Simulation summary

According to r²SCAN, WMoCSi (space group P3m1) has a volume of 13 Å³/atom.

According to MACE-MPA-0 (machine-learned potential), CoNiY (space group Imma) has a volume of 15 Å³/atom.

At the MACE-MPA-0 (machine-learned potential) level, Ge$_2$NiPdPt$_2$Si$_2$ (space group Pm) (2 + 2 superlattice) shows a volume of 15 Å³/atom.

At the GGA-PBEsol level, La$_6$LuSc (space group Pmm2) (2 + 2 superlattice) shows a volume of 32 Å³/atom.

At the SevenNet-0 (machine-learned potential) level, AlAsB$_2$P$_2$ (space group I$\bar{4}$m2) shows a volume of 15 Å³/atom.

At the rigid-ion Morse (force field) level, ordered BaZr$_{0.5}$Ti$_{0.5}$O$_3$ (space group P4/mmm) (1 + 1 superlattice) shows a volume of 14 Å³/atom.

At the GGA-PBE level, ordered In$_{0.5}$Ga$_{0.5}$Sb$_{0.75}$As$_{0.25}$ (space group Cm) (1 + 1 superlattice) shows a volume of 32 Å³/atom.

According to GGA-PBE, ZrTaGe2 (space group Pmmm) has a volume of 18 Å³/atom.

At the GGA-PBEsol level, Ag$_3$Au$_3$Li$_2$ (space group P$\bar{6}$m2) (1 + 1 superlattice) shows a volume of 16 Å³/atom.

At the MACE-MPA-0 (machine-learned potential) level, AgAl$_2$Cu$_2$Ni (space group P4mm) (1 + 1 superlattice) shows a volume of 13 Å³/atom.

At the GGA-PBEsol level, In2Al2PNSb2 (space group P3m1) (2 + 2 superlattice) shows a volume of 24 Å³/atom.

According to MACE-MPA-0 (machine-learned potential), α-manganese(II) sulfate has a volume of 13 Å³/atom. In the lab, it shows a volume of 12.09 Å³/atom (diffraction).

At the GGA-PBEsol level, CdCu$_2$K$_2$MnS$_4$ (space group P$\bar{4}$m2) (2 + 2 superlattice) shows a volume of 21 Å³/atom.

According to GGA-PBE, AlNa$_6$SnZn (space group C2/m) (2 + 2 superlattice) has a volume of 29 Å³/atom.

At the SevenNet-l3i5 (machine-learned potential) level, ordered Na$_{0.5}$Li$_{0.5}$AlS$_2$ (space group P3m1) (3 + 3 superlattice) shows a volume of 22 Å³/atom.

At the MEAM (force field) level, Co$_3$Mn (space group Pmm2) shows a volume of 11 Å³/atom.